## Ba2PbO4 in No. 55
TPSS results
calculated band gap: 1.4 eV
experimental value: Ba2PbO4 (tetragonal, I4/mmm): band gap = 1.7 eV (powder)

## YBi2O4Cl in P4/mmm, +1.5% biaxial strain in the (110) plane
BLYP results
calculated band gap: 1.5 eV
experimental value: unstrained YBi2O4Cl (P4/mmm): band gap = 2.5 eV (powder, diffuse reflectance)

## rock-salt BaS in Fm-3m
HSE06 hybrid DFT results
calculated band gap: 3.2 eV
experimental value: band gap = 3.8 eV (rock salt)

## PbSi2C3 in No. 186, +3% biaxial strain in the (11-20) plane, other dimensions held
DFT (PBEsol) results
calculated band gap: 0.2 eV

## Mg2Cd2S3Se in Cmmm, -2% biaxial strain in the (010) plane
PBEsol+D3(BJ) results
calculated band gap: 0.0 eV

## InAlN2 in P3m1, +2.25% uniaxial strain along [1-100]
GW (G0W0@PBE) results
calculated band gap: 1.7 eV
experimental value: Al0.5In0.5N (alloy, wurtzite, P63mc): optical gap = 2.56 eV (film, sputtered on sapphire, degenerate n-type 10^20-10^21 cm-3, Burstein-Moss shifted)

## B5N2P3 in Imm2
HSE06@PBE results
calculated band gap: 1.4 eV

## zinc-blende SnC
DFT (PBE) results
calculated band gap: 0.8 eV

## ZnSnO2 in No. 99
PBE+D3(BJ) results
calculated band gap: 1.5 eV

## tetragonal HfO2
DFT (PBE) results
calculated band gap: 4.7 eV
experimental value: HfO2 (phase not stated): band gap = 5.5 eV (approximate)

## NiO, two-dimensional structure, -0.75% biaxial strain in its plane
DFT (PBEsol) results
calculated band gap: 0.0 eV

## CuAl5 in P-3m1, -4.5% uniaxial strain along [0001], other dimensions held
DFT-LDA results
calculated band gap: 0.0 eV

## SnHfSi2O8 in No. 44, +0.8% biaxial strain in the (001) plane
HSE06@PBE results
calculated band gap: 4.8 eV

## WReSe4 in No. 187, at 3 GPa
DFT-LDA results
calculated band gap: 0.0 eV

## InAlO3 in P63/mmc, +1% uniaxial strain along [0001]
DFT-LDA results
calculated band gap: 2.3 eV

## MgZnO2 in R-3m
HSE06@PBE results
calculated band gap: 4.7 eV
experimental value: Mg0.5Zn0.5O (alloy): band gap = 4.5 eV (film, metastable solid solution)

## Al3GaO6 in No. 148
HSE06@PBE results
calculated band gap: 6.7 eV
experimental value: Al3GaO6 (alloy, R-3c): band gap = 7.88 eV (film, XPS energy-loss onset)

## AsP4TaO10 in No. 7
DFT (PBE) results
calculated band gap: 1.9 eV

## ZrTaTi2Si4 in No. 25, at 12 GPa
DFT (PBE) results
calculated band gap: 0.0 eV

## CaTiO2Te in No. 156, +2.25% shear strain between [0001] and [1-100]
r2SCAN meta-GGA results
calculated band gap: 0.0 eV

## VReS2Te2 in No. 187, -1.5% biaxial strain in the (0001) plane
rev-vdW-DF2 results
calculated band gap: 0.0 eV

## hcp Mg in No. 194, -1.5% biaxial strain in the (10-10) plane
PBE+D3(BJ) results
calculated band gap: 0.0 eV
experimental value: unstrained Mg (hex, P63/mmc): band gap = 0 eV (a metal, no gap)

## Ga4PBi2Sb in I-42m, at 1.5 GPa
DFT (PBE) results
calculated band gap: 0.0 eV

## Si5C3Ge2 in No. 119, +1.5% biaxial strain in the (001) plane
GFN1-xTB (tight binding) results
calculated band gap: 0.0 eV

## Ba2ZrSnO6 in Fm-3m
r2SCAN meta-GGA results
calculated band gap: 4.6 eV
experimental value: BaZr0.5Sn0.5O3 (alloy, Pm-3m): band gap = 4.2 eV (UV-vis diffuse reflectance at room temperature)

## Rb2KVF6 in No. 225
DFT-LDA results
calculated band gap: 0.0 eV

## ZnGeO2 in Cmc21
DFT (PBE) results
calculated band gap: 1.3 eV

## CoRu2Si6 in No. 71, on the lattice of CoNi2Si6
SCAN results
calculated band gap: 0.0 eV

## La2TaAsO8 in No. 8, -3% biaxial strain in the (001) plane
HSE06@PBE results
calculated band gap: 4.3 eV

## Cu4SbAs in No. 99, +2% uniaxial strain along [100], other dimensions held
AM05 results
calculated band gap: 0.0 eV

## HfZrO4 in No. 115
GW (G0W0@LDA) results
calculated band gap: 6.1 eV

## In5ScN6 in No. 8
HSE06 hybrid DFT results
calculated band gap: 1.5 eV